When iron diantimonide [Pnnm] is calculated with r²SCAN, the maximum atomic magnetic moment μ_max is 2.16 μB, the net magnetization is 0.08 T, the magnitude of the spin polarization at the Fermi level is 21 % and the energy gain of the FM state over the most stable alternative spin configuration is -17 meV per magnetic atom. When calcium plumbate [Pbam] is calculated with r²SCAN, the mean atomic volume is 13.8 Å³ per atom. When it is measured, the volume is 13.73 Å³/atom (diffraction). When Li3SrCuN2 [I41md] is calculated with r²SCAN, the calculated density is 3.52 g/cm^3, the formation energy ΔEcp relative to the most competing phases is 18 meV/atom and the cohesive energy is 3.35 eV per atom. We ran PBEsol+DMFT at 600 K with a fixed double counting on Hf2MoO6 [P-1] (double counting: fixed, bands: pbesol, kelvin: 600) and found that its magnetic-ion share of the DMFT DOS at the gap edge where that share is smaller (0 if gapless or if a wide band sets the gap) is 74 %. When orthorhombic calcium hafnate [Pnma] is calculated with derived from the RPA on formation and cohesion (on r2SCAN's orbitals), the RPA formation energy per O atom is -6.08 eV. We ran r2SCAN+rVV10 on Na2CaI4 [Cmmm] and found that its K0 is 14 GPa. We ran r²SCAN on cadmium orthoborate [Pnnm] and found that its net spin moment is 0.00 μB per atom. When BaLaAuS3 [Cmcm] is calculated with G₀W₀@r2SCAN (with r2SCAN's spin-orbit coupling added), the computed lowest direct G₀W₀ quasiparticle gap including SOC is 2.81 eV and the computed energy difference between the lowest direct and fundamental quasiparticle gaps (G₀W₀ including spin–orbit coupling) is 0.03 eV. When calcium hydrosulfide (0001) [P-3m1] is calculated with r²SCAN, the ionization potential is 5.35 eV. When Zr3Ti2Si3 [P63/mcm] is calculated with r²SCAN, the heat of formation is -0.89 eV per atom. We ran r2SCAN+rVV10 on C6H6O8N4 [P21/c] and found that its net spin moment is 0.00 μB per atom. When Ni3Cu [I4/mmm] is calculated with the RPA on formation and cohesion (on r2SCAN's orbitals), the cohesive energy E_coh from ACFDT-RPA is 4.01 eV per atom and the formation energy in the random phase approximation is -0.003 eV per atom. We ran r²SCAN on ScFeCo2 [R-3m] and found that its K0 is 146 GPa. We ran r²SCAN on Mg4TeSe2S [P-4m2] and found that its K0 is 48 GPa. We ran r²SCAN on La3Th3Si4 [Amm2] and found that its heat of formation is -0.65 eV per atom. We ran AFQMC on cohesion (against r2SCAN+rVV10) on MgGa2Se2S2 [R-3m] and found that its cohesive energy correction ΔE_coh from AFQMC is -0.07 eV per atom.